DFT results

We ran r2SCAN meta-GGA on HfIrZn (102) (space group No. 62) and found that its work function is 3.7 eV.
We ran harmonic phonons (r2SCAN+U, with PBEsol+U's Born charges) on SrMgMn(PO<sub>4</sub>)<sub>2</sub> (space group No. 2) and found that its lowest optical phonon at Γ (negative if imaginary) by r2SCAN+U is 54 cm⁻¹, its mean phonon frequency by r2SCAN+U is 454 cm⁻¹, its zero-point energy by r2SCAN+U is 84.4 meV per atom, its top of the phonon spectrum by r2SCAN+U is 1162 cm⁻¹ and its harmonic heat capacity per volume at 298 K by r2SCAN+U is 2.335 MJ/(m³·K).
We ran r2SCAN meta-GGA on Sm<sub>3</sub>GaO<sub>6</sub> (space group No. 36) (remark: without LO-TO splitting) and found that its top optical phonon is 661 cm-1.
We ran r2SCAN meta-GGA on BaCdS<sub>2</sub> (space group No. 62) and found that its density-of-states mass of the electrons is 0.33 mₑ, its density-of-states mass of the holes is 2.76 mₑ, its electrons' least distance to the next band, among the states near their edge is 0.27 eV, its electron mass in the lightest direction is 0.28 mₑ, its electron mass in the heaviest direction is 0.46 mₑ and its distance from the electrons' edge to the other spin's is 0.00 eV.
We ran Boltzmann equation in r2SCAN, with Mg's mass set to 207 on MgZr2O5 (space group Cmcm) (temperature: 300, mass of: Mg, mass: 207.0) and found that its mean lattice thermal conductivity at 300 K by the Boltzmann equation in r2SCAN, with one element's mass changed is 5.92 W/(m K), its lattice thermal conductivity in its best direction at 300 K by the Boltzmann equation in r2SCAN, with one element's mass changed is 6.98 W/(m K), its lattice thermal conductivity in its worst direction at 300 K by the Boltzmann equation in r2SCAN, with one element's mass changed is 5.34 W/(m K), its ratio of the best direction's lattice thermal conductivity to the worst's at 300 K by the Boltzmann equation in r2SCAN, with one element's mass changed is 1.31, its mean lattice thermal conductivity with one isotope of each element at 300 K by the Boltzmann equation in r2SCAN, with one element's mass changed is 6.01 W/(m K) and its mean width of the phonons, as a share of their frequency, at 300 K by the Boltzmann equation in r2SCAN, with one element's mass changed is 2.60 %.
We ran r2SCAN meta-GGA on LiSr<sub>3</sub>RuO<sub>6</sub> (space group No. 167) and found that its shear modulus is 57 GPa and its Young's modulus is 144 GPa.
When Ga<sub>2</sub>SiTe (space group No. 122) is calculated with HSE06+D3, the theoretical band gap is 1.4 eV.
We ran r2SCAN, with independent particles on Ag<sub>3</sub>Ge (space group No. 139) (gap: HSE06, wavelength: 248, period: 100, width: 30, height: 150) and found that its film's refractive index n at 248 nm is 1.28 and its film's extinction coefficient k at 248 nm is 1.77.
We ran r2SCAN meta-GGA on ZrNbFe<sub>4</sub> (space group No. 216) and found that its volume is 14 Å³/atom.
We ran PBE0, of the electrons alone, at long wavelengths on Ca<sub>4</sub>TiSn<sub>3</sub>Si<sub>4</sub>O<sub>20</sub> (space group No. 2) and found that its birefringence is 0.050 and its refractive index is 1.795.
We ran HISS on Cu2ZnSiS4 (space group Pmn21) and found that its theoretical band gap by HISS is 3.24 eV and its theoretical excess of the least direct gap over the band gap by HISS is 0.00 eV. As measured, it has a band gap of 2.97 eV (wurtz-stannite, 300 K, indirect).
When zinc indium selenide (space group No. 164) is calculated with HSE06+D3, the volume is 25 Å³/atom. When ZnIn2Se4 (I-4) is measured, the volume is 26.60 Å³/atom (diffraction).
When vanadium ditelluride (space group No. 164) is calculated with r2SCAN+rVV10, the net moment is 0.0 μB/atom.
When Cu2HgGeTe2S2 (space group C2) is calculated with HSE06 hybrid DFT, the theoretical least direct gap is 0.64 eV.
When Ga8BiAs7 (space group F-43m) is calculated with HSE06 hybrid DFT, the volume is 24 Å³/atom.
When Bi3InS6 (space group R3m) is calculated with r2SCAN+rVV10, the density is 6.16 g/cm³, the energy above competing phases is 42 meV/atom and the cohesive energy is 3.35 eV/atom.
We ran r2SCANh on AgAlSnS<sub>4</sub> (space group No. 82) and found that its net moment is 0.0 μB/atom.
We ran r2SCAN meta-GGA on Mg2GeO4 (space group Fd-3m) and found that its electronic permittivity is 3.17, its lowest optical vibration at Γ is 212 cm⁻¹ and its highest vibration at Γ, with the longitudinal shift is 807 cm⁻¹.
We ran HSE06 hybrid DFT on LaMnN<sub>2</sub> (space group No. 59) and found that its theoretical least direct gap is 1.27 eV.
When rock-salt barium telluride is calculated with DFT (PBEsol), the density is 5.26 g/cm³ and the energy above competing phases is -260 meV/atom. In experiments on BaTe (Fm-3m), the density is 5.13 g/cm³ (298 K).
When TaFeSi (space group Pnma) is calculated with r2SCAN+rVV10, the bulk modulus is 200 GPa.
When Cu<sub>2</sub>MgIn<sub>2</sub>S<sub>5</sub> (space group No. 20) is calculated with HSE06 hybrid DFT, the theoretical least direct gap is 1.57 eV.
We ran PBEsol+U, on the structure from r2SCAN+U, of the electrons alone, at long wavelengths on KCaV2F9 (space group C2221) and found that its birefringence is 0.020 and its refractive index is 1.561.
When AgCdGaTe<sub>3</sub> (space group No. 9) (temperature: 300) is calculated with Boltzmann equation in r2SCAN+rVV10, the mean lattice thermal conductivity at 300 K by the Boltzmann equation in r2SCAN is 1.59 W/(m K), the lattice thermal conductivity in its worst direction at 300 K by the Boltzmann equation in r2SCAN is 1.51 W/(m K), the ratio of the best direction's lattice thermal conductivity to the worst's at 300 K by the Boltzmann equation in r2SCAN is 1.14, the mean width of the phonons, as a share of their frequency, at 300 K by the Boltzmann equation in r2SCAN is 3.50 % and the share of the lattice thermal conductivity that is tunnelling between modes at 300 K by the Boltzmann equation in r2SCAN is 6.00 %.
When ScAl<sub>3</sub>N<sub>4</sub> (space group No. 31) (wavelength: 670, thickness: 2500, diameter: 30, bias: 5, gap: HSE06, bands: semilocal) is calculated with a photodiode's simulation (drift-diffusion, with HSE06's gap and AMSET on r2SCAN's bands), the quantum efficiency at 670 nm is 0.00 % and the bandwidth-efficiency product is 0.00 GHz.
We ran r2SCAN+rVV10 on LiGeNbO<sub>5</sub> (001) (space group No. 62) and found that its ionization energy is 6.8 eV.
When NiSbO<sub>4</sub> (space group No. 65) is calculated with r2SCAN, from the optical spectrum, the plasma energy of the free electrons is 2.33 eV.
We ran r2SCAN, for the best-conducting or the mean polarisation on Ba3Ge2N2 (space group P21/m) (remark: above a zero of ε1 at 1.07 eV that is too damped to count) and found that its energy of the lowest plasmon for the best-conducting or the mean polarisation is 10.51 eV.
We ran r2SCAN meta-GGA on Ru<sub>8</sub>Rh (space group No. 139) and found that its bulk modulus is 329 GPa.
When Sr<sub>3</sub>CoIrO<sub>6</sub> (space group No. 167) is calculated with r2SCAN meta-GGA, the bulk modulus is 122 GPa.
When Ca<sub>4</sub>Cu<sub>3</sub>Ga (space group No. 25) is calculated with r2SCAN+rVV10, the volume is 24 Å³/atom.
We ran r2SCAN meta-GGA on ditantalum boride (space group No. 140) and found that its spin polarisation of the current, negative for the minority spin is 0.00 %, its lowest plasma frequency of any direction is 3.68 eV, its highest plasma frequency of any direction is 6.03 eV, its resistivity times mean free path is 12.4 10⁻¹⁶ Ω m², its resistivity times mean free path, along the best axis is 7.6 10⁻¹⁶ Ω m² and its resistivity times mean free path, along the worst axis is 18.3 10⁻¹⁶ Ω m².